| crystal | symmetry | theory | remark | volume [Å³/atom] | expt. |
|---|---|---|---|---|---|
| ilmenite CdTiO3 | R-3 | PBEsol | - | 12 | volume 11.85 Å³/atom (diffraction) |
| orthorhombic Ir₂Rh₃NiAl₆ | Pmmm | SevenNet-l3i5 (machine-learned potential) | - | 13 | - |
| orthorhombic PtGa₄ | Ccce | PET-OMat-S (machine-learned potential) | doubtful: it relaxed to a cell whose proportions differ from the given one's by over 8% | 19 | - |
| vacancy-ordered double perovskite Rb₂WCl₆ | Fm3̄m | LDA | - | 24 | volume 27.42 Å³/atom (293 K, diffraction) |
| orthorhombic TaW | Cmmm | PET-OMat-S (machine-learned potential) | - | 17 | - |
| cubic Rb₂SnI₆ | - | revPBE | - | 52 | volume 43.36 Å³/atom (diffraction) |
| rhombohedral InSbSe₃ | R3m | PBE+D3(BJ) | - | 26 | - |
| NiAs-type PtSb | P6₃/mmc | SevenNet-0 (machine-learned potential) | - | 21 | volume 20.20 Å³/atom (diffraction) |
| Al3InAsSb3 | R3m | PBEsol | - | 29 | - |
| triclinic Si₄GeC₃ | P1 | PBEsol | - | 13 | - |
| KAgNa2Ti2O6 | C2 | AM05 | - | 14 | - |
| orthorhombic TiVSi₄ | F222 | PBE | - | 13 | - |
| YScN2 | C2/m | r2SCAN | - | 13 | - |
| tetragonal CsK₃ | P4/mmm | PET-MAD-S 1.6 (machine-learned potential) | - | 84 | - |
| BaSrZrTiO6 | Pmmm | PBEsol | - | 13 | - |
| hexagonal Pt₂Si | P6̄2m | SevenNet-0 (machine-learned potential) | - | 15 | Pt2Si (I4/mmm): volume 15.49 Å³/atom (diffraction) |